- CsCl-type RuAl: r2SCAN+rVV10 calculated band-gap energy 0.00 eV [experiment: band gap 0 eV (metallic, no gap)]
- WMoSi4 (space group C2/m): GGA-PBEsol density of states N(E) averaged over approximately EF ± 0.2 eV 0.082 states/eV per atom
- Al2AsP (space group P3m1): LDA (remark: doubtful: it includes the strain energy of another functional's geometry) E_f -0.54 eV atom⁻¹
- Ga2Al3Sb5 (space group Cm), V_Al⁰ (site 1 of 3), pure-element reservoirs, 30-atom supercell: PET-OMAD-S+D3(BJ) (machine-learned potential) formation energy E_f 2.20 eV
- spherocobaltite (CoCO3): r²SCAN (remark: not the ground state) unit cell dimension a 4.658 angstrom, unit-cell edge length c 14.77 angstrom [experiment: a = 4.662, c = 14.963 Å (calcite type)]
- MnFeNi2 (space group Pmmm): LDA (VWN) density of states N(E) averaged over approximately EF ± 0.2 eV 1.121 states/eV per atom, degree of spin polarisation around EF -27.07 %, max. atomic spin moment ms 3.069 Bohr magnetons
- Pt3AuAg (space group P-1): GGA-PBEsol density of states N(E) averaged over approximately EF ± 0.4 eV 0.875 states/eV per atom, Au4Ag–Pt4Ag mixing energy (C2/m endmembers as reference) 34.55 meV atom⁻¹
- WMo2N3 (space group P-6m2), (11-20) surface, 4.3 Å film: PET-MAD-S 1.6 (machine-learned potential) surface formation energy 2.38 J/m2
- PbSiO3 (space group Pm-3m), F_O, on 1 of 24 sublattice sites: optB88-vdW (remark: doubtful) total spin magnetic moment of the cell 0.402 Bohr magnetons, max. atomic spin moment ms 0.029 Bohr magnetons
- In3Al2PAs4 (space group R3m), (11-20) surface, 6.3 Å film: GGA-PBE average distance from each atom to its closest neighbor 2.537 angstrom, film thickness t from the outermost nuclear positions 4.962 angstrom, shortest nearest-neighbor distance 2.364 angstrom
- Cd3Hg3S3TeSe2 (space group P31m): PET-OMAD-S (machine-learned potential) volume per atom 27.6 Å3/atom
- Hf2Sn2S3TeSe4 (space group Pm): r2SCAN+D3(BJ) ρ 6.081 g/cm³, average distance from each atom to its closest neighbor 2.608 angstrom, unit cell dimension a 6.658 angstrom, unit-cell edge length b 3.716 angstrom, unit-cell edge length c 12.52 angstrom, lattice angle β of the conventional cell 90.10 °
- Ge3H, 2D sheet, Br substituted for the outermost H atoms: GGA-PBEsol VBM depth below vacuum 5.40 eV
- ScTaO4 (space group I-4m2): GGA-PBEsol (remark: doubtful) direction-averaged hole mass mh (harmonic mean) 1.752 m0
- stishovite (SiO2) (space group P42/mnm), (110) surface, 6.0 Å film: HSE06@PBE electron affinity 3.44 eV [experiment: SiO2 (amorphous): electron affinity 0.9 eV (298 K)]
- Ga2AlAs3 (space group Imm2), (010) facet, film thickness 6.0 Å: GGA-PBEsol VBM depth below vacuum 5.25 eV
- TiNbSi4 (space group F222), (110) facet, film thickness 6.2 Å: GGA-PBE E_vac − EF 3.97 eV
- VO2, (100) film, about 11 Å thick, with Se for the outermost O: GGA-PBEsol density of states N(E) averaged over approximately EF ± 0.2 eV 0.469 states/eV per atom, degree of spin polarisation around EF 81.36 %, max. atomic spin moment ms 1.313 Bohr magnetons
- D023 TiAl3 (space group I4/mmm), (100) surface, 5.8 Å film: PET-OMat-S (machine-learned potential) surface formation energy 1.62 J/m2
- beta-brass (CuZn) (space group Pm-3m), Hf substituting for Zn, 1 in 16: GGA-PBEsol substitution energy E_sub 0.79 eV
- tetragonal scheelite BiVO4, Cl_O, 3.12% Cl doping: GGA-PBEsol (remark: doubtful: differences from other cells or methods may come from unequal k-meshes, smearings or other settings) max. atomic spin moment ms 0.587 Bohr magnetons
- Ge4TeS3 (space group R3m): GGA-PBEsol modulus of rigidity (Hill average) 21.10 GPa, aggregate Young's modulus Y (VRH) 52.68 GPa, single-crystal elastic constant C11 67.79 GPa, single-crystal elastic constant C12 12.48 GPa, single-crystal elastic constant C13 26.81 GPa, single-crystal elastic constant C33 47.13 GPa
- 2H-SiC, (10-10) facet, d_slab = 13.3 Å, hydrogen termination: PBE0@PBE electron affinity 1.69 eV
- Si3C2Ge (space group C2221): GGA-PBEsol E_f 0.17 eV atom⁻¹